Computed values

TlScK2Cl6 (R3), R3 order with 30% unlike pairs by r2SCAN -> E_f -2.1 eV atom⁻¹
CuCo3NbTa (R3m) by r2SCAN (remark: doubtful: a missing or small moment may come from starting with too little spin, or none) -> E_f 0.0 eV atom⁻¹
InGaO3 (C2/c) by SevenNet-l3i5 (machine-learned potential) -> E_f -1.7 eV atom⁻¹
GaCoW4S8 (F-43m), on the lattice of Cr4CoGaS8 by BEEF-vdW -> theoretical energy band gap 0.0 eV
Sc2GeTe (P3m1) by OFR2 -> E_f -1.0 eV atom⁻¹
Co6Ir3MoNb2 (Pmmm), +2.4% biaxial strain in the (001) plane, other dimensions held by PBEsol -> average nearest-neighbor distance 2.603 Å, minimum first-shell coordination distance d_min of Nb 2.559 Å, longest center-to-vertex distance in the Nb coordination polyhedron 2.729 Å
Lu3Sc3P2As3Sb (Cm) by HSE12s -> cell volume per atom 22 Å3/atom
CuNbO3 (P21/c), -0.8% biaxial strain in the (100) plane by mBEEF -> theoretical energy band gap 0.8 eV; vs measured: unstrained CuNbO3 (monoclinic, C2/m): band gap 2.0 eV
HfSn2SSe5 (P3m1) by r²SCAN+rVV10 -> volumetric mass density 6.089 g cm⁻³, average nearest-neighbor distance 2.668 Å, cell parameter a 3.778 Å, unit-cell edge length c 18.59 Å, average Hf-site bond length (6 nearest neighbors) 2.625 Å
Ti4NiAg (P4/mmm), +1% biaxial strain in the (110) plane by PET-OMat-S (machine-learned potential) -> energy relative to the unstrained structure 1.774 meV/atom, average in-plane normal stress (+ tensile, − compressive) 1.790 GPa
Ga4Ti2Hf (Immm), at 8 GPa by HSE06 -> density of states within about 0.2 eV of the Fermi energy 0.330 states/eV per atom
orthorhombic perovskite magnesium titanate by PBEsol -> CBM effective mass 0.90 m_e
AlPtW6 (P4/mmm) by r2SCAN -> E_f 0.1 eV atom⁻¹
Ti3Si (Pmmn) by HSE06 -> density of states within about 0.2 eV of the Fermi energy 0.408 states/eV per atom
L12 Pt3Pu by PBEsol -> ⟨vF⟩ 0.902 10⁵ m/s
Ni5Pd2Fe2 (C2/m), +3% biaxial strain in the (010) plane, other dimensions held by HSE06 -> magnetic moment per atom 1.3 μB/atom
Al3CoTa2 (R-3m) by PBEsol -> E_f -0.4 eV atom⁻¹
AuYSrSe3 (Cmcm) by PBEsol -> theoretical direct gap Eg,dir 1.041 eV
Co2RhFe (P4/mmm) by PBEsol -> min. optical phonon freq. at Γ (imag. as negative) 159.5 1/cm
Ge6SSe4Te (P3m1) by LDA (remark: doubtful: it includes the strain energy of another functional's geometry) -> E_f -0.2 eV atom⁻¹
RuZrTi2N4 (P-6m2) by HSE06 -> cell volume per atom 10 Å3/atom
PdPt (Pmmn) by SCAN+rVV10 -> cell volume per atom 15 Å3/atom
Sn3Sc2 (Immm) by optB86b-vdW (remark: doubtful: it includes the strain energy of another functional's geometry) -> E_f -0.5 eV atom⁻¹
Li2GeBr4 (I4/mmm) by PBEsol -> CBM effective mass 0.16 m_e
AlGa2AsSe3 (Cm) by r2SCAN -> E_f -0.7 eV atom⁻¹
Cr3Ta2C2N3 (P3m1), -2.25% biaxial strain in the (0001) plane, other dimensions held by PET-OMAD-S (machine-learned potential) -> energy relative to the unstrained structure 22.97 meV/atom, average in-plane normal stress (+ tensile, − compressive) -18.72 GPa
RuLiO3 (R-3c) by mBEEF -> density of states within about 0.4 eV of the Fermi energy 0.614 states/eV per atom
La3RhIn3Sn2 (P-62m) by PBEsol+SOC -> density of states within about 0.2 eV of the Fermi energy 0.460 states/eV per atom
Pt6HfCr (P4/mmm) by PET-OMat-S (machine-learned potential) (remark: without LO-TO splitting) -> maximum zone-center phonon frequency (no LO-TO splitting) 203 1/cm
Ag (Im-3m), +1.2% uniaxial strain along [001] by EAM (force field) -> cell volume per atom 17 Å3/atom; vs measured: unstrained Ag (Fm-3m): volume 16.87 Å³/atom (diffraction)
calcium titanium sulfide (CaTiS3) (Pm-3m) by SevenNet-l3i5 (machine-learned potential) -> cell volume per atom 22 Å3/atom
BTe (Fmm2) by r²SCAN+rVV10 -> volumetric mass density 5.422 g cm⁻³, average nearest-neighbor distance 2.006 Å, cell parameter a 3.552 Å, b 15.55 Å, unit-cell edge length c 6.138 Å, average Te-site bond length (3 nearest neighbors) 2.302 Å